DFT results

1. tetragonal TiAlN2 (#123): PET-OMAD-S (machine-learned potential) second-order elastic constant C44 162.9 GPa, Poisson's ratio (Voigt–Reuss–Hill average) 0.186, speed of sound (longitudinal, polycrystalline) 9.902 km s⁻¹, aggregate shear-wave velocity V_S 6.150 km s⁻¹, Debye temperature from elastic wave velocities 971.0 K
2. ilmenite-type magnesium metagermanate: DFT-PBEsol second-order elastic constant C44 85.62 GPa, largest normal-mode wavenumber at the simulation cell's Brillouin-zone center 686.3 cm^-1, Poisson's ratio (Voigt–Reuss–Hill average) 0.264, speed of sound (longitudinal, polycrystalline) 7.947 km s⁻¹, aggregate shear-wave velocity V_S 4.502 km s⁻¹, Debye temperature from elastic wave velocities 697.0 K [experiment: longitudinal speed of sound 7.97 km/s (ilmenite structure, polycrystal), transverse speed of sound 4.21 km/s (ilmenite structure, polycrystal)]
3. TlBiSe2 (R-3m): PET-OMAD-S (machine-learned potential) second-order elastic constant C44 28.88 GPa, Poisson's ratio (Voigt–Reuss–Hill average) 0.293, speed of sound (longitudinal, polycrystalline) 2.795 km s⁻¹, aggregate shear-wave velocity V_S 1.513 km s⁻¹, Debye temperature from elastic wave velocities 164.4 K
4. Ni3Sn-type Mg0.75Cd0.25: DFT-PBEsol second-order elastic constant C44 24.76 GPa, Poisson's ratio (Voigt–Reuss–Hill average) 0.261, speed of sound (longitudinal, polycrystalline) 4.630 km s⁻¹, aggregate shear-wave velocity V_S 2.633 km s⁻¹, Debye temperature from elastic wave velocities 315.2 K [experiment: Debye temperature 290 K (calorimetric, low-temperature limit)]
5. hexagonal ordered Hg0.5Zn0.5S (#186): PET-OMat-S (machine-learned potential) second-order elastic constant C44 21.54 GPa, Poisson's ratio (Voigt–Reuss–Hill average) 0.325, speed of sound (longitudinal, polycrystalline) 3.863 km s⁻¹, aggregate shear-wave velocity V_S 1.969 km s⁻¹, Debye temperature from elastic wave velocities 229.6 K
6. tetragonal SrPd2Si2 (#139): PET-OMAD-S (machine-learned potential) second-order elastic constant C44 59.02 GPa, Poisson's ratio (Voigt–Reuss–Hill average) 0.298, speed of sound (longitudinal, polycrystalline) 4.860 km s⁻¹, aggregate shear-wave velocity V_S 2.609 km s⁻¹, Debye temperature from elastic wave velocities 330.5 K
7. tetragonal niobium monoarsenide (#109): DFT-PBEsol second-order elastic constant C44 92.56 GPa, Poisson's ratio (Voigt–Reuss–Hill average) 0.272, speed of sound (longitudinal, polycrystalline) 6.125 km s⁻¹, aggregate shear-wave velocity V_S 3.427 km s⁻¹, Debye temperature from elastic wave velocities 440.3 K [experiment: Debye temperature 450 K (Weyl semimetal phase, single crystal, calorimetric, thermal relaxation calorimetry)]
8. tetragonal RbS2 (#139): DFT-PBEsol second-order elastic constant C44 -10.78 GPa, polarization-averaged intraband plasma energy 2.820 eV, intraband plasma energy for polarisation parallel to the basal plane 1.954 eV, Drude plasma energy ħω_p along the c axis 4.027 eV, bulk resistivity × MFP, directional mean 18.34 10⁻¹⁶ Ω m², resistivity–mean free path product in the basal plane 33.04 10⁻¹⁶ Ω m²
9. trigonal AlB2N2P (#156), -1% biaxial strain in the (0001) plane: DFT-PBEsol second-order elastic constant C44 76.00 GPa, strain-induced change in total energy 2.923 meV per atom, direction-averaged in-plane stress σ_ip (positive for tension) -4.782 GPa, Poisson's ratio (Voigt–Reuss–Hill average) 0.286, speed of sound (longitudinal, polycrystalline) 10.54 km s⁻¹, aggregate shear-wave velocity V_S 5.773 km s⁻¹
10. trigonal ordered Si0.5Ge0.5 (#164): DFT-PBEsol second-order elastic constant C44 43.00 GPa, Poisson's ratio (Voigt–Reuss–Hill average) 0.232, empirically predicted hardness H_V 8.013 GPa, speed of sound (longitudinal, polycrystalline) 6.215 km s⁻¹, aggregate shear-wave velocity V_S 3.673 km s⁻¹, Debye temperature from elastic wave velocities 437.3 K
11. LiRuAl2 (Fm-3m): DFT (LDA) second-order elastic constant C44 110.2 GPa, Poisson's ratio (Voigt–Reuss–Hill average) 0.292, speed of sound (longitudinal, polycrystalline) 6.645 km s⁻¹, aggregate shear-wave velocity V_S 3.601 km s⁻¹, Debye temperature from elastic wave velocities 508.9 K
12. hexagonal NaNbS2 (#194): PET-OMAD-S (machine-learned potential) second-order elastic constant C44 42.08 GPa, Poisson's ratio (Voigt–Reuss–Hill average) 0.246, speed of sound (longitudinal, polycrystalline) 5.733 km s⁻¹, aggregate shear-wave velocity V_S 3.329 km s⁻¹, Debye temperature from elastic wave velocities 423.3 K
13. trigonal Hf2ZrCN2 (#156): PET-OMat-S (machine-learned potential) second-order elastic constant C44 164.4 GPa, Poisson's ratio (Voigt–Reuss–Hill average) 0.230, speed of sound (longitudinal, polycrystalline) 6.237 km s⁻¹, aggregate shear-wave velocity V_S 3.692 km s⁻¹, Debye temperature from elastic wave velocities 529.5 K
14. TaNbB2 (P-6m2): PET-MAD-S 1.6 (machine-learned potential) second-order elastic constant C44 120.2 GPa, Poisson's ratio (Voigt–Reuss–Hill average) 0.266, speed of sound (longitudinal, polycrystalline) 6.022 km s⁻¹, aggregate shear-wave velocity V_S 3.401 km s⁻¹, Debye temperature from elastic wave velocities 460.0 K
15. hcp titanium: PET-OMAD-S (machine-learned potential) second-order elastic constant C44 41.94 GPa, Poisson's ratio (Voigt–Reuss–Hill average) 0.309, speed of sound (longitudinal, polycrystalline) 6.020 km s⁻¹, aggregate shear-wave velocity V_S 3.168 km s⁻¹, Debye temperature from elastic wave velocities 412.5 K [experiment: C44 46.7 GPa (hcp), Poisson's ratio 0.31 (polycrystal, 298 K, typical value, isotropic), longitudinal speed of sound 6260 m/s (hcp), transverse speed of sound 3.12 km/s (commercially pure), Debye temperature 415 K (α, A3)]
16. SrHCl (P4/nmm): DFT-PBEsol second-order elastic constant C44 27.55 GPa, Poisson's ratio (Voigt–Reuss–Hill average) 0.252, speed of sound (longitudinal, polycrystalline) 4.640 km s⁻¹, aggregate shear-wave velocity V_S 2.672 km s⁻¹, Debye temperature from elastic wave velocities 331.9 K
17. rhombohedral ordered Zn0.5Hg0.5Se0.5Te0.5 (#160): PET-OMAD-S (machine-learned potential) second-order elastic constant C44 15.76 GPa, Poisson's ratio (Voigt–Reuss–Hill average) 0.348, speed of sound (longitudinal, polycrystalline) 3.137 km s⁻¹, aggregate shear-wave velocity V_S 1.514 km s⁻¹, Debye temperature from elastic wave velocities 166.2 K
18. rhombohedral ordered Sn0.125Si0.875 (#160): PET-OMAD-S (machine-learned potential) second-order elastic constant C44 33.15 GPa, Poisson's ratio (Voigt–Reuss–Hill average) 0.284, empirically predicted hardness H_V 5.964 GPa, speed of sound (longitudinal, polycrystalline) 6.577 km s⁻¹, aggregate shear-wave velocity V_S 3.610 km s⁻¹, Debye temperature from elastic wave velocities 430.3 K
19. CaCd2P2 (P-3m1): PET-OMAD-S (machine-learned potential) second-order elastic constant C44 31.41 GPa, Poisson's ratio (Voigt–Reuss–Hill average) 0.262, speed of sound (longitudinal, polycrystalline) 4.637 km s⁻¹, aggregate shear-wave velocity V_S 2.634 km s⁻¹, Debye temperature from elastic wave velocities 312.8 K
20. trigonal AgAl (#164): PET-OMAD-S (machine-learned potential) second-order elastic constant C44 10.45 GPa, Poisson's ratio (Voigt–Reuss–Hill average) 0.407, speed of sound (longitudinal, polycrystalline) 4.263 km s⁻¹, aggregate shear-wave velocity V_S 1.685 km s⁻¹, Debye temperature from elastic wave velocities 224.4 K
21. tetragonal Nb4CN2 (#139): PET-MAD-S 1.6 (machine-learned potential) second-order elastic constant C44 83.26 GPa, Poisson's ratio (Voigt–Reuss–Hill average) 0.311, speed of sound (longitudinal, polycrystalline) 6.806 km s⁻¹, aggregate shear-wave velocity V_S 3.562 km s⁻¹, Debye temperature from elastic wave velocities 514.3 K
22. tetragonal NbCo2Cu (#123): MACE-MPA-0 (machine-learned potential) second-order elastic constant C44 99.51 GPa, Poisson's ratio (Voigt–Reuss–Hill average) 0.376
23. rhombohedral GaBP2 (#160): PET-MAD-S 1.6 (machine-learned potential) second-order elastic constant C44 75.59 GPa, Poisson's ratio (Voigt–Reuss–Hill average) 0.208, empirically predicted hardness H_V 12.24 GPa, speed of sound (longitudinal, polycrystalline) 7.646 km s⁻¹, aggregate shear-wave velocity V_S 4.641 km s⁻¹, Debye temperature from elastic wave velocities 609.6 K
24. rhombohedral tetraaluminium tricarbide, at 5 GPa: PET-OMAD-S (machine-learned potential) second-order elastic constant C44 105.1 GPa, Poisson's ratio (Voigt–Reuss–Hill average) 0.248, speed of sound (longitudinal, polycrystalline) 10.28 km s⁻¹, aggregate shear-wave velocity V_S 5.950 km s⁻¹, Debye temperature from elastic wave velocities 880.0 K
25. tetragonal RhPtAgAl3 (#99): PET-OMat-S (machine-learned potential) second-order elastic constant C44 64.93 GPa, Poisson's ratio (Voigt–Reuss–Hill average) 0.386
26. Heusler ScPd2Al: DFT-PBEsol second-order elastic constant C44 57.93 GPa, Poisson's ratio (Voigt–Reuss–Hill average) 0.368, speed of sound (longitudinal, polycrystalline) 5.175 km s⁻¹, aggregate shear-wave velocity V_S 2.366 km s⁻¹, Debye temperature from elastic wave velocities 317.2 K
27. tetragonal YAgSb2 (#129): PET-OMAD-S (machine-learned potential) second-order elastic constant C44 38.93 GPa, Poisson's ratio (Voigt–Reuss–Hill average) 0.288, speed of sound (longitudinal, polycrystalline) 3.877 km s⁻¹, aggregate shear-wave velocity V_S 2.115 km s⁻¹, Debye temperature from elastic wave velocities 245.4 K
28. 2H-silver gallate: PET-OMAD-S (machine-learned potential) second-order elastic constant C44 13.88 GPa, Poisson's ratio (Voigt–Reuss–Hill average) 0.360
29. hexagonal YLuCo6B4 (#191): PET-OMAD-S (machine-learned potential) second-order elastic constant C44 121.4 GPa, largest normal-mode wavenumber at the simulation cell's Brillouin-zone center 684.3 cm^-1, ΔH_mix relative to YCo3B2 (P6/mmm) and LuCo3B2 (P6/mmm) -0.027 meV per atom, Poisson's ratio (Voigt–Reuss–Hill average) 0.273, speed of sound (longitudinal, polycrystalline) 6.408 km s⁻¹, aggregate shear-wave velocity V_S 3.579 km s⁻¹
30. chalcopyrite Ga0.5Al0.5N: PET-OMAD-S (machine-learned potential) second-order elastic constant C44 150.8 GPa, Poisson's ratio (Voigt–Reuss–Hill average) 0.261, empirically predicted hardness H_V 16.11 GPa, speed of sound (longitudinal, polycrystalline) 8.346 km s⁻¹, aggregate shear-wave velocity V_S 4.745 km s⁻¹, Debye temperature from elastic wave velocities 707.7 K
31. cubic LiAg2Ge (#225): DFT-PBEsol second-order elastic constant C44 55.68 GPa, Poisson's ratio (Voigt–Reuss–Hill average) 0.349
32. TiMoC (P3m1): DFT (r2SCAN) (remark: doubtful: the cell is unstable against strain in DFT) second-order elastic constant C44 29.95 GPa, Poisson's ratio (Voigt–Reuss–Hill average) 0.392, speed of sound (longitudinal, polycrystalline) 6.646 km s⁻¹, aggregate shear-wave velocity V_S 2.804 km s⁻¹, Debye temperature from elastic wave velocities 406.3 K